{"formula": "AlHfPd6", "sg": "Cmmm, No. 65", "case": "P4/mmm configuration", "xc": "DFT (LDA)", "mean density of states in a window of roughly ±0.4 eV centred on EF [states/eV per atom]": 0.459}
{"formula": "Cu3AuS2", "sg": "R32", "xc": "DFT-PBEsol", "c13 [GPa]": 37.54, "c33 [GPa]": 90.51, "c44 [GPa]": 1.05, "Poisson's ratio (Hill)": 0.443}
{"formula": "Mo2S3", "sg": "P21/m, No. 11", "case": "+1.5% (001) biaxial strain", "xc": "GFN1-xTB (tight binding)", "remark": "doubtful: it relaxed to a cell whose proportions differ from the given one's by over 8%", "volume [Å3/atom]": 19.1, "experimental value": "unstrained Mo2S3 (P21/m): volume 16.48 Å³/atom (diffraction)"}
{"formula": "AlSb2Ti5Zr", "sg": "Amm2, No. 38", "xc": "DFT (LDA)", "mean density of states in a window of roughly ±0.2 eV centred on EF [states/eV per atom]": 0.485}
{"formula": "BaPdS3", "sg": "P63/mmc", "xc": "DFT-r2SCAN", "me* [m₀]": 0.45}
{"formula": "Mo2NbW4", "sg": "Cm, No. 8", "case": "+1.5% (001) biaxial strain", "xc": "DFT-r2SCAN", "mean density of states in a window of roughly ±0.2 eV centred on EF [states/eV per atom]": 0.380, "energy relative to the unstrained structure [meV atom⁻¹]": 10.10, "mean in-plane stress (negative in compression) [GPa]": 6.799}
{"formula": "La3RuSn", "sg": "Pm-3m, No. 221", "xc": "vdW-DF-cx", "remark": "without LO-TO splitting", "highest phonon wavenumber at q = 0 (without LO–TO splitting) [1/cm]": 139}
{"formula": "F6MoNi", "sg": "R-3, No. 148", "xc": "DFT-PBEsol", "c44 [GPa]": 42.76, "largest on-site spin moment [μ_B]": 1.515, "Poisson's ratio (Hill)": 0.171, "polycrystalline longitudinal sound velocity [km s⁻¹]": 3.919, "polycrystalline transverse sound velocity [km s⁻¹]": 2.468, "Debye temperature derived from elastic moduli [K]": 346.8}